DFT results

With DFT (r2SCAN), we obtain for α-tungsten monoboride (+1.6% isotropic strain within the (001) plane) a lattice constant a of 3.183 Å, a lattice constant c of 16.71 Å, a density of 15.28 g/cm³, a mean distance to the nearest neighbour of 2.128 Å, a shortest distance from W to its first shell of neighbours of 2.349 Å and a longest distance from W to its first shell of neighbours of 2.449 Å. When unstrained WB (tetragonal, I41/amd) is measured, the density is 16 g/cm³ (X-ray density). When unstrained WB (α-MoB type, tetragonal, I41/amd) is measured, a = 3.115, c = 16.92 Å.

Calculations on AuBe5-type ZrNi5 (space group F-43m) (-1.2% biaxial strain in the (111) plane) with DFT (PBE) yield a lattice constant a of 6.672 Å, a density of 8.606 g/cm³, a mean distance to the nearest neighbour of 2.471 Å, a shortest distance from Ni to its first shell of neighbours of 2.325 Å, a longest distance from Ni to its first shell of neighbours of 2.925 Å and a strain normal to the (111) plane of 0.963 %. Experimentally, unstrained ZrNi5 (F-43m) has a = 6.708 Å (powder, X-ray diffraction).

With DFT (PBE), we obtain for GeSiO4 (space group No. 173) (-3% isotropic strain within the (0001) plane) a lattice constant a of 4.982 Å, a lattice constant c of 9.029 Å, a density of 2.818 g/cm³, a mean distance to the nearest neighbour of 1.644 Å, a shortest distance from O to its first shell of neighbours of 1.614 Å and a longest distance from O to its first shell of neighbours of 1.748 Å.

Calculations on alpha-NaOH (space group Cmcm) (-1.5% uniaxial strain along [100]) with DFT (PBE) yield a lattice constant a of 3.385 Å, a lattice constant b of 11.65 Å, a lattice constant c of 3.434 Å, a density of 1.961 g/cm³, a mean distance to the nearest neighbour of 1.427 Å and a shortest distance from Na to its first shell of neighbours of 2.341 Å. When NaOH (alpha, orthorhombic, Cmcm) is measured, a = 3.404 Å (300 K, Cmcm setting, synchrotron powder X-ray diffraction, on the paper's own axes). When unstrained NaOH (Cmcm) is measured, the density is 2.03 g/cm³.

With DFT (PBEsol), we obtain for NiPtCoW (space group No. 47) (+1.6% isotropic strain within the (001) plane) a lattice constant a of 3.581 Å, a lattice constant b of 3.777 Å, a lattice constant c of 3.798 Å, a density of 16.05 g/cm³, a mean distance to the nearest neighbour of 2.603 Å and a shortest distance from W to its first shell of neighbours of 2.603 Å.

Calculations on NbTaSi2 (space group No. 166) with DFT (PBEsol) yield a lattice constant a of 3.608 Å, a lattice constant c of 17.65 Å, a density of 8.262 g/cm³ and a mean distance to the nearest neighbour of 2.549 Å.

Calculations on orthorhombic-I HfO2 (space group Pbca) with DFT (PBEsol) yield a lattice constant a of 5.133 Å, a lattice constant b of 5.249 Å, a lattice constant c of 10.06 Å, a density of 10.31 g/cm³, a mean distance to the nearest neighbour of 2.081 Å and a shortest distance from Hf to another atom of 2.038 Å. Experimentally, it has a = 5.06, b = 10.017, c = 5.228 Å (diffraction, on the paper's own axes). Experimentally, HfO2 (phase not stated) has a density of 10.108 g/cm³ (X-ray diffraction).

With DFT (PBEsol), we obtain for GaCuLi2As2 (space group No. 160) (under 10 GPa) a lattice constant a of 3.967 Å, a density of 5.585 g/cm³, a mean distance to the nearest neighbour of 2.357 Å and a mean distance from the Ga site to its 4 nearest neighbours of 2.459 Å.

Calculations on NbVCN (space group No. 156) (-1.5% isotropic strain within the (11-20) plane) with DFT (PBE) yield a lattice constant a of 2.922 Å, a lattice constant c of 5.190 Å, a density of 7.262 g/cm³, a mean distance to the nearest neighbour of 2.092 Å, a shortest distance from Nb to its first shell of neighbours of 2.161 Å and a longest distance from Nb to its first shell of neighbours of 2.199 Å.

With rev-vdW-DF2, we obtain for Mo3WSe6Te2 (space group No. 156) a lattice constant a of 3.359 Å, a lattice constant c of 26.60 Å, a density of 7.673 g/cm³, a mean distance to the nearest neighbour of 2.576 Å, a shortest distance from Se to its first shell of neighbours of 2.541 Å and a longest distance from Se to its first shell of neighbours of 2.558 Å.

With PBE+D3(BJ), we obtain for elemental sulfur (space group No. 55) (remark: doubtful) a lattice constant a of 4.275 Å and a lattice constant b of 7.642 Å.

With DFT (PBEsol), we obtain for GeSi2O6 (space group No. 5) a lattice constant a of 8.657 Å, a lattice constant b of 4.920 Å, a lattice constant c of 5.501 Å, a density of 3.186 g/cm³, a mean distance to the nearest neighbour of 1.635 Å and a β of the conventional cell of 90.64 °.

Calculations on Ni4SiGe3 (space group Pm) with DFT (PBE) yield a lattice constant a of 5.350 Å, a lattice constant b of 3.444 Å, a lattice constant c of 5.798 Å, a density of 7.472 g/cm³, a mean distance to the nearest neighbour of 2.337 Å and a β of the conventional cell of 90.00 °.

With PBE+D3(BJ), we obtain for NbWS4 (space group No. 187) (+1% isotropic strain within the (0001) plane) a lattice constant a of 3.257 Å, a lattice constant c of 11.97 Å, a density of 6.119 g/cm³, a mean distance to the nearest neighbour of 2.442 Å, a shortest distance from Nb to its first shell of neighbours of 2.455 Å and a longest distance from Nb to its first shell of neighbours of 2.455 Å.

With DFT (r2SCAN), we obtain for WMoP3As (space group Cm) a lattice constant a of 11.33 Å, a lattice constant b of 3.198 Å, a lattice constant c of 5.075 Å, a density of 8.083 g/cm³, a mean distance to the nearest neighbour of 2.305 Å and a β of the conventional cell of 90.85 °.

Calculations on tantalum monophosphide (space group No. 109) with DFT (PBEsol) yield a lattice constant a of 3.312 Å, a lattice constant c of 11.28 Å, a density of 11.38 g/cm³ and a mean distance to the nearest neighbour of 2.511 Å. When it is measured, a = 3.319, c = 11.341 Å (NbAs type) and the density is 11.143 g/cm³ (X-ray).

Calculations on Ni4FeYO8 (space group No. 216) with DFT (PBE) yield a lattice constant a of 8.481 Å, a density of 5.526 g/cm³ and a mean distance to the nearest neighbour of 1.981 Å.

With DFT (LDA), we obtain for ZrTiO4 (space group P21) (-3% uniaxial strain along [010]) a lattice constant a of 4.980 Å, a lattice constant b of 4.879 Å, a lattice constant c of 5.144 Å, a density of 5.474 g/cm³, a mean distance to the nearest neighbour of 1.961 Å and a shortest distance from Zr to its first shell of neighbours of 2.018 Å. Measurements on unstrained ZrTiO4 (orthorhombic, Pbcn) find a density of 5.15 g/cm³ (theoretical density from unit cell).

Calculations on Fe2Sr2O5 (space group No. 123) (non-spin-polarized) with DFT (PBE) yield a lattice constant a of 5.324 Å, a lattice constant c of 3.848 Å, a density of 5.586 g/cm³ and a mean distance to the nearest neighbour of 2.039 Å.

With DFT (PBEsol), we obtain for PdNi (space group R-3m) (-2% biaxial strain in the (0001) plane) a lattice constant a of 2.603 Å, a lattice constant c of 12.71 Å, a density of 11.03 g/cm³, a mean distance to the nearest neighbour of 2.597 Å, a shortest distance from Pd to its first shell of neighbours of 2.597 Å and a longest distance from Pd to its first shell of neighbours of 2.603 Å.

With DFT (PBE), we obtain for SnGaZr6 (space group No. 187) a lattice constant a of 6.225 Å, a lattice constant c of 5.131 Å, a density of 7.096 g/cm³, a mean distance to the nearest neighbour of 3.075 Å, a shortest distance from Ga to its first shell of neighbours of 3.111 Å and a longest distance from Ga to its first shell of neighbours of 3.112 Å.

With DFT (PBE), we obtain for Ga5NiLu3 (space group No. 189) ([0001] axis strained uniaxially by -1%) a lattice constant a of 6.805 Å, a lattice constant c of 4.134 Å, a density of 9.336 g/cm³, a mean distance to the nearest neighbour of 2.679 Å, a shortest distance from Lu to its first shell of neighbours of 2.773 Å and a longest distance from Lu to its first shell of neighbours of 3.573 Å.

With DFT (PBEsol), we obtain for PbAu2P2 (space group No. 63) (+1.5% isotropic strain within the (001) plane) a lattice constant a of 3.280 Å, a lattice constant b of 11.56 Å, a lattice constant c of 11.11 Å, a density of 10.45 g/cm³, a mean distance to the nearest neighbour of 2.406 Å and a shortest distance from Pb to its first shell of neighbours of 2.915 Å. Experiment gives PbAu2P2 (Cmcm) a = 3.236, b = 11.371, c = 11.218 Å (X-ray diffraction, on the paper's own axes).

Calculations on BST 50/50 (space group No. 8) (+1.5% isotropic strain within the (001) plane) with DFT (PBEsol) yield a lattice constant a of 5.664 Å, a lattice constant b of 5.657 Å, a lattice constant c of 7.778 Å, a density of 5.552 g/cm³, a mean distance to the nearest neighbour of 2.053 Å and a shortest distance from O to its first shell of neighbours of 1.872 Å.

Calculations on MgAgAs-type SnAuLu (under 2 GPa) with DFT (PBE) yield a lattice constant a of 6.608 Å, a density of 11.29 g/cm³, a mean distance to the nearest neighbour of 2.862 Å, a shortest distance from Au to its first shell of neighbours of 2.862 Å, a longest distance from Au to its first shell of neighbours of 2.862 Å and a change in volume of -2.207 %. In the lab, SnAuLu (F-43m) at ambient pressure shows a = 6.565 Å (diffraction).

Calculations on NiFeBP (space group No. 6) (under 6 GPa) with DFT (PBEsol) yield a lattice constant a of 4.071 Å, a lattice constant b of 3.204 Å, a lattice constant c of 5.661 Å, a density of 7.038 g/cm³ and a mean distance to the nearest neighbour of 2.039 Å.

With rev-vdW-DF2, we obtain for NbMnS4 (space group No. 38) (+1.6% isotropic strain within the (100) plane) a lattice constant a of 11.65 Å, a lattice constant b of 3.345 Å, a lattice constant c of 5.678 Å, a density of 4.143 g/cm³, a mean distance to the nearest neighbour of 2.395 Å and a shortest distance from Nb to its first shell of neighbours of 2.467 Å.

With DFT (r2SCAN), we obtain for Tl3GeF7 (space group No. 127) a lattice constant a of 7.948 Å, a lattice constant c of 5.941 Å, a density of 7.245 g/cm³, a mean distance to the nearest neighbour of 2.178 Å, a shortest distance from Ge to its first shell of neighbours of 1.808 Å and a longest distance from Ge to its first shell of neighbours of 1.810 Å.

Calculations on Ga3AlSb4 (space group P1) (Cm order with 42% unlike pairs) with DFT (PBEsol) yield a lattice constant a of 4.332 Å, a lattice constant b of 7.502 Å, a lattice constant c of 7.504 Å, a density of 5.223 g/cm³ and a mean distance to the nearest neighbour of 2.649 Å.

Calculations on ScInGaAlO6 (space group R3) with DFT (PBE) yield a lattice constant a of 5.217 Å, a lattice constant c of 13.75 Å, a density of 5.420 g/cm³, a mean distance to the nearest neighbour of 1.965 Å, a shortest distance from Sc to its first shell of neighbours of 2.083 Å and a longest distance from Sc to its first shell of neighbours of 2.187 Å.

Calculations on Ti2TaVC4 (space group C2/m) with DFT (PBEsol) yield a lattice constant a of 10.09 Å, a lattice constant b of 3.044 Å, a lattice constant c of 5.257 Å, a density of 7.844 g/cm³, a mean distance to the nearest neighbour of 2.128 Å and a β of the conventional cell of 99.87 °.

With rev-vdW-DF2, we obtain for Ge2SSe (space group No. 11) a lattice constant a of 4.356 Å, a lattice constant b of 3.789 Å, a lattice constant c of 10.75 Å, a density of 4.796 g/cm³, a mean distance to the nearest neighbour of 2.495 Å and a β of the conventional cell of 90.63 °.